First-principles data

When CsErO2 [R-3m] (on the lattice of CsScO2) is calculated with TASK, the maximum local spin moment is 2.898 μ_B.
We ran GGA-PBEsol on EuHO [R-3m, rhombohedral] and found that its maximum local spin moment is 6.075 μ_B.
When Ni3O4Sr [Cmmm, orthorhombic] (fixed SrCu3O4 cell) is calculated with HSE, the maximum local spin moment is 1.633 μ_B.
When V2OH2F2 [C2/c] (+2.4% shear strain between [010] and [001]) is calculated with GGA-PBEsol, the maximum local spin moment is 1.484 μ_B, the elastic strain energy is 1.110 meV atom⁻¹ and the shear stress σs is 1.387 GPa.
We ran DFT-LDA on AsMnOSc [P4/nmm, tetragonal] (90-degree spiral spin configuration) and found that its maximum local spin moment is 1.672 μ_B.
When Fe2Te [Cmcm] (on the lattice of Ni2Te) is calculated with HISS, the maximum local spin moment is 3.152 μ_B.
When FeNi2Te4 [C2/m, monoclinic] (+1% (100) biaxial strain) is calculated with HSE (remark: doubtful), the maximum local spin moment is 2.855 μ_B.
We ran r²SCAN on CaCr2S4 [P2/m, monoclinic] (moments aligned in the same direction) and found that its maximum local spin moment is 2.843 μ_B.
We ran MS1 on Cl2MnO2Sn2 [C2/m, monoclinic] (up-up-down spin configuration) and found that its maximum local spin moment is 4.507 μ_B and its energy difference ΔE with respect to the FM-initialised solution is -9.577 meV per Mn atom.
We ran r²SCAN on NiSeO3 [Pnma] (-4.5% biaxial strain in the (001) plane, other dimensions held) (remark: not the ground state) and found that its maximum local spin moment is 1.683 μ_B, its elastic strain energy is 39.67 meV atom⁻¹ and its direction-averaged in-plane stress σip (positive for tension) is -14.44 GPa. As measured, unstrained NiSeO3 (Pnma) has an ordered moment of 2.11 μB (for Ni, 2.3 K, neutron powder diffraction).
When Cd2CoC10N4O8H14Cl4 [P-1, triclinic] is calculated with r2SCAN+rVV10, the maximum local spin moment is 2.671 μ_B.
When copper molybdate-III (+2% (001) biaxial strain) is calculated with mBEEF, the maximum local spin moment is 0.692 μ_B.
When GdSBr [P4/nmm] is calculated with r²SCAN, the maximum local spin moment is 6.766 μ_B.
We ran MN15-L on CrPt2In [P4/mmm] (-1.2% biaxial strain in the (001) plane) and found that its maximum local spin moment is 4.001 μ_B.
We ran r2SCAN-L on Se4Ti3 [C2/m, monoclinic] (shear strain of +2.4% between the [010] and [001] directions) (remark: doubtful) and found that its maximum local spin moment is 0.552 μ_B.
We ran HISS on AgDySe2 [R-3m, rhombohedral] and found that its maximum local spin moment is 4.779 μ_B.
When Eu3HgSTe3 [R3m, rhombohedral] (+3% (11-20) biaxial strain) is calculated with HSE, the maximum local spin moment is 6.965 μ_B.
We ran TM on Br5Li2Ni [Cm, monoclinic] and found that its maximum local spin moment is 0.560 μ_B.
We ran r²SCAN on BaCaMnO4 [I4mm, tetragonal] (uniaxial [001] strain of +0.5%) and found that its maximum local spin moment is 2.562 μ_B.
We ran TASK on plutonium(III) oxysulfide (Pu2O2S) [P-3m1, trigonal] and found that its maximum local spin moment is 5.070 μ_B.
We ran DFT-LDA on C5H10N2NiO8 [P-1, triclinic] and found that its maximum local spin moment is 1.551 μ_B.
We ran GGA-PBEsol on Br5ClCrCs2 [I4mm, tetragonal] (alternating spin-up and spin-down (101) planes) and found that its maximum local spin moment is 2.204 μ_B and its energy relative to the FM-initialized state is 12.31 meV per Cr atom.
We ran GGA-PBEsol on C4H14Br2CoN2O6 [P21/c] (on the lattice of C4H14Cl2CoN2O6) and found that its maximum local spin moment is 2.500 μ_B.
When WNi7 [Fm-3m] (+0.8% uniaxial strain along [111]) is calculated with r²SCAN (remark: doubtful), the maximum local spin moment is 0.877 μ_B.